[DFT-PBEsol] CsRbBrI [I4/mmm, No. 139]: computed bandgap energy = 3.50 eV
[HSE06@PBE] BAs [P3m1, No. 156]: computed bandgap energy = 0.91 eV; vs experiment: BAs (zincblende, F-43m): band gap = 1.82 eV
[DFT-r2SCAN] CoAg [P-6m2], (11-20) surface, 6.7 Å film: computed bandgap energy = 0.00 eV
[MS2] 3R-NbS2 [R3m]: computed bandgap energy = 0.00 eV; vs experiment: NbS2 (P63/mmc): band gap = 0 eV (a metal, no gap)
[DFT-PBE] CoNiB2 [Amm2], (010) surface, 8.6 Å film: computed bandgap energy = 0.00 eV
[DFT-HSE06] (110) zincblende CdS surface, 10.3 Å thick: computed bandgap energy = 2.65 eV; vs experiment: bulk CdS (cubic, F-43m): band gap = 2.41 eV
[HSE06@PBE] (11-20) wurtzite GaP surface [P63mc, No. 186], 9.6 Å thick: computed bandgap energy = 2.26 eV; vs experiment: GaP (P63mc): band gap = 2.19 eV (nanostructure, film, 10 K, photoluminescence excitation)
[DFT (LDA)] Li3As [Fm-3m, No. 225]: computed bandgap energy = 1.14 eV
[DFT (LDA)] (11-20) SnPbSTe surface [R3m, No. 160], 8.8 Å thick: computed bandgap energy = 0.69 eV
[DFT-PBE] (110) ordered Sc0.8In0.2N surface [I4/mmm, No. 139], 9.1 Å thick: computed bandgap energy = 0.89 eV
[PW91] rhombohedral LaOF [R-3m], (0001) surface, 13.4 Å film: computed bandgap energy = 4.05 eV
[PW91] (001) rocksalt SiC surface, 12.2 Å thick: computed bandgap energy = 0.00 eV; vs experiment: bulk SiC (4H, P63mc): band gap = 3.26 eV (below 5 K)